WC predicts that cubic Hf2Co6B (space group Fm-3m, #225) ((001) plane strained biaxially by +1.5%) has a net magnetic moment μ of 0.3 μB per atom.

As measured, unstrained Ni2Fe (alloy, Fm-3m) has a saturation moment per atom of 1.444 μB (2 K, SQUID). optPBE-vdW gives monoclinic Ni2Fe (space group P2/m, #10) (+5.4% [010]/[001] shear strain) a net magnetic moment μ of 1.3 μB per atom.

DFT-LDA gives cubic Mn2CuIn (space group F-43m, #216) a net magnetic moment μ of 0.1 μB per atom.

HSE06 hybrid DFT gives rhombohedral CaCrCl6 (space group R-3, #148) a net magnetic moment μ of 0.2 μB per atom.

r2SCAN meta-GGA predicts that orthorhombic ordered Co2Si0.5Ge0.5 (space group Pmn2_1, #31) has a net magnetic moment μ of 0.5 μB per atom.

TASK predicts that tetragonal K2MnBr4 (space group I4/mmm, #139) (at the lattice parameters of Rb2MnBr4) has a net magnetic moment μ of 0.7 μB per atom.

Experimentally, unstrained Ba2FeMoO6 (Fm-3m) has a saturation moment per atom of 0.36 μB (powder, SQUID magnetometry). DFT (PBEsol) predicts that double perovskite Ba2FeMoO6 (space group Fm-3m, #225) ((110)-plane biaxial strain: -2.4%, cell clamped out of plane) has a net magnetic moment μ of 0.4 μB per atom.

DFT (PBEsol) predicts that orthorhombic MnPd5 (space group Amm2, #38) (ε_[100] = -0.75%, uniaxial) has a net magnetic moment μ of 0.0 μB per atom.

Experiment gives Co2MnGa (L21 full Heusler, Fm-3m) a saturation moment per atom of 1 μB (single crystal, SQUID magnetometry). r2SCAN meta-GGA gives tetragonal Co2MnGa (space group P4/mmm, #123) (initially P4/mmm, polymorph 1) a net magnetic moment μ of 1.3 μB per atom.

r²SCAN+rVV10 gives molysite (FeCl3) (remark: not the ground state) a net magnetic moment μ of 1.2 μB per atom.

DFT (PBEsol) predicts that Ir3Fe (space group P63/mmc) (remark: not the ground state) has a net magnetic moment μ of 0.6 μB per atom.

DFT (PBEsol) gives trigonal TiMoNbO6 (space group P-31c, #163) (remark: not the ground state) a net magnetic moment μ of 0.3 μB per atom.